Simulation summary

Ta3VCo2 (space group Fmm2), +0.5% [001] uniaxial strain
functional: r2SCAN
computed band gap Eg: 0.0 eV

YCuSnS3 (space group P21/m), ε_biax = -1.5% in the (001) plane
functional: PBEsol
energy difference ΔE with respect to the unstrained lattice: 2.501 meV per atom
average in-plane stress (σxx + σyy)/2 (tensile > 0): -1.319 GPa

C7H3ClN2O2 (space group P-1), +2.25% biaxial strain in the (001) plane, other dimensions held
functional: r2SCAN+rVV10
directionally averaged hole effective mass (harmonic mean): 3.154 m_e
energy difference ΔE with respect to the unstrained lattice: 0.807 meV per atom
average in-plane stress (σxx + σyy)/2 (tensile > 0): 0.459 GPa

Ta3TiMn8Al4 (space group Pm-3m)
functional: r2SCAN
remark: doubtful
formation energy: -0.3 eV per atom

monoclinic SrAl2O4, ε_biax = -1% in the (010) plane
functional: revM11
computed band gap Eg: 11.5 eV
observed: unstrained SrAl2O4 (P21): band gap 6.5 eV

ZrMnO4 (space group P21/c), lattice fixed to that of TiMnO4
functional: LMBJ
net magnetic moment μ: 0.0 μB per atom

V2N (space group P42/mnm)
functional: SevenNet-l3i5 (machine-learned potential)
atomic volume: 11 Å³/atom

NbSnS2Se2 (space group C2/m), +1.5% shear strain between [010] and [001]
functional: r2SCAN-L
electronic density of states near the Fermi level (within about 0.2 eV): 0.441 states/eV per atom